DFT results

1. RbNaCdSe2 in Cccm: r2SCAN+rVV10 volume 29.4 Å³/atom
2. ScZrGe3 in #59: DFT (r2SCAN) density 6.34 g/cm³, cohesive energy 4.99 eV/atom, states at Fermi level 0.443 per eV per atom
3. SrNiF5 in C2/m: r2SCAN+U density 4.63 g/cm³, energy above competing phases 6 meV/atom
4. CsAgPdBr6 in #216: r2SCAN+rVV10 magnetic moment 0.00 μB/atom
5. Li4CaAs2 in #166: r2SCAN+rVV10 shear modulus 37.8 GPa, Young's modulus 87.7 GPa
6. Zr3Ir in #121: DFT (r2SCAN) volume 20.8 Å³/atom [lab value: volume 20.59 Å³/atom (diffraction)]
7. Mn3InO4 in #215: DFT (r2SCAN) formation energy -1.67 eV/atom
8. BaMn2N2 in #14: DFT (r2SCAN) volume 16.9 Å³/atom
9. NbAl7 in #123: DFT (r2SCAN) density 3.68 g/cm³, cohesive energy 4.09 eV/atom, states at Fermi level 0.45 per eV per atom
10. LuAgCu4S4 in #10: hybrid DFT (HSE06) computed band gap 1.64 eV
11. Li5AlS4 in #11: TASK computed excess of the least direct gap over the band gap in TASK 0.14 eV
12. ZrPtSn in #190: DFT (r2SCAN) formation energy -0.88 eV/atom
13. berlinite (aluminum phosphate) in #152: evGW0 computed band gap 10.10 eV [lab value: AlPO4 (phase not stated): optical gap 8.1 eV]
14. AgRhTe4 in #14: DFT (r2SCAN) magnetic moment 0.00 μB/atom
15. NaBePO4 (sodium beryllium phosphate) in #82: DFT (r2SCAN) formation energy -2.66 eV/atom
16. AuTe2Cl in #63: r2SCAN+D4 magnetic moment 0.00 μB/atom
17. Lu2Co15Cu2 in #166: DFT (r2SCAN) magnetic moment 1.33 μB/atom
18. La2Pd6Cu11 in R-3m: DFT (r2SCAN) magnetic moment 0.00 μB/atom
19. KNbCl3 in #194: DFT (r2SCAN) density 3.06 g/cm³, energy above competing phases 148 meV/atom, cohesive energy 3.89 eV/atom
20. Cs2KInP2 in Ibam: hybrid DFT (HSE06) computed least direct gap 1.75 eV
21. lacunar spinel GaV4Se8 in #216: DFT-PBE density 5.60 g/cm³, energy above competing phases -32 meV/atom, cohesive energy 4.21 eV/atom, states at Fermi level 0.13 per eV per atom
22. Na2UF6 in #12: r2SCAN+U (remark: the magnetic order is undecided) magnetic moment 0.22 μB/atom
23. Lu2ZnPtO6 in P21/c: DFT (r2SCAN) magnetic moment 0.00 μB/atom
24. Sc3BeC in #221: DFT (r2SCAN) volume 17.8 Å³/atom
25. Ba2CoSb2 in #72: r2SCAN+rVV10 largest atomic moment 2.09 μB, magnetisation 0.00 T, size of the spin polarisation at Fermi level 0.0 %, lead of parallel spins over the best other order -18 meV per magnetic atom
26. BaCu2P4 in #139: DFT-PBE magnetic moment 0.00 μB/atom
27. SrWO4 (strontium tungstate) in #181: DFT-PBE formation energy -2.62 eV/atom [lab value: SrWO4 (I41/a): formation enthalpy -1635 kJ/mol (298 K)]
28. HgCdSe2 in P3221: DFT (r2SCAN) computed band gap 1.24 eV
29. YThPSe3 in #11: hybrid DFT (HSE06) computed band gap 0.00 eV
30. NaLi3MnH6 in #166: DFT (r2SCAN) density 1.61 g/cm³, energy above competing phases 40 meV/atom, cohesive energy 2.40 eV/atom
31. rhombohedral chromium tribromide, element: Cr: PBEsol+U+V (U and V by linear response) largest moment of an atom by PBEsol+U+V 3.14 μB
32. CrS in P4/nmm: r2SCANh largest atomic moment 3.33 μB, magnetisation 0.00 T [lab value: CrS (monoclinic, C2/c): ordered moment 3.4 μB (for Cr, neutron diffraction)]